Calculated properties

crystal  symmetry  case  observed  functional  result
La2O2Te  I4/mmm  -  -  r²SCAN  theoretical density 6.47 g cm⁻³; E_hull (compound itself excluded from the hull) -219 meV per atom; atomization energy per atom 6.47 eV per atom
Th4SbTe3  Pm-3m  -  -  r²SCAN  magnetic moment 0.0 μ_B/atom
Sr2AlSbO6  P4/mmm  -  -  a calculation of effective masses (r2SCAN on HSE06's structure, without spin-orbit coupling)  minimum eigenvalue of the hole effective-mass tensor 1.47 m₀; m_h* along the heaviest direction 3.65 m₀; energy separation between the highest and second-highest valence bands at the VBM k-point 0.00 eV; minimum interband spacing to the next-higher band over near-edge electron states 2.97 eV; closest approach in energy of the top valence band to the next lower band around the VBM 0.00 eV
RbLaSe2  R-3m  -  volume = 33.60 Å³/atom (153 K, diffraction)  r2SCAN+rVV10  cell volume per atom 34 Å^3/atom
LiGa2AsSe2  I-4m2  -  -  the Wannier-Mott model (on r2SCAN's masses and permittivity)  exciton radius in the hydrogenic Wannier-Mott model 35.7 Å; exciton binding energy in the hydrogenic Wannier model 0.029 eV
Ba2HoNbO6  Fm-3m  -  -  r²SCAN  cell volume per atom 15 Å^3/atom
RaNi2As2  I4/mmm  -  -  r²SCAN  magnetic moment 0.0 μ_B/atom
MgBe2Cl6  C2  -  -  r2SCAN+rVV10  ΔE_f -1.8 eV per atom
CeCr2B6  Immm  -  -  r²SCAN  elastic shear modulus 216.2 GPa; modulus of elasticity in tension 503 GPa
Ti4Mo3Zn  Im-3m  -  -  linear response in PBEsol  λ 1.02
Li2CrCl6  P312  -  -  r2SCAN+rVV10  theoretical density 2.63 g cm⁻³; E_hull (compound itself excluded from the hull) 83 meV per atom; atomization energy per atom 3.25 eV per atom; Fermi-level density of states 0.45 per eV per atom
LiPt2Cu  R3m  -  -  r²SCAN  ΔE_f -0.4 eV per atom
Ti4O7  C2/m  -  Ti4O7 (P-1): volume = 10.56 Å³/atom (diffraction)  r2SCAN+rVV10  cell volume per atom 11 Å^3/atom
KF3  Pnnm  -  -  r²SCAN  theoretical density 2.35 g cm⁻³; atomization energy per atom 2.43 eV per atom
SrH  P4/nmm  -  -  r²SCAN  ρ(300 K) for 8 nm × 8 nm wire from r2SCAN 20.3 μΩ cm
BaN2  C2/c  -  -  r2SCAN+D3  width of the transparency window above the lowest plasmon 1.42 eV; width of the photon-energy range with indefinite permittivity 1.33 eV; CIE 1976 a,b chroma 20; CIELAB L* 83; a* (redness/greenness) -3; colour coordinate b* 20
K2Na3InO4  Pnnm  -  -  r²SCAN  theoretical density 3.28 g cm⁻³; E_hull (compound itself excluded from the hull) -9 meV per atom; atomization energy per atom 3.42 eV per atom
Li4TiGeO6  Cm  -  -  r²SCAN  r2SCAN-calculated ε_inf 3.04
NaIrS  P213  -  -  r²SCAN  calculated bandgap 0.0 eV
ThNTe  P4/nmm  wavelength: 633, thickness: 10  -  PBEsol, from the optical spectrum  plasma frequency of the Drude term 5.71 eV
Cu3Ta7O19  P63/m  -  -  r²SCAN  magnetic moment 0.0 μ_B/atom
PdCd3  I4/mmm  -  -  r²SCAN  solar absorptance of a flat surface 27 %; −ε_1/ε_2 at 300 nm 0.71; reflectivity at 300 nm 55 %; visible light transmittance of a film 10 nm thick 27 %; reflectance contrast between polarisations at 300 nm 0 points
KAuMoO4  Cmcm  -  -  r2SCAN+rVV10  theoretical density 4.92 g cm⁻³; atomization energy per atom 4.78 eV per atom
LiPtIn2  Fm-3m  -  -  GGA-PBEsol  ρ(300 K) 11 μΩ cm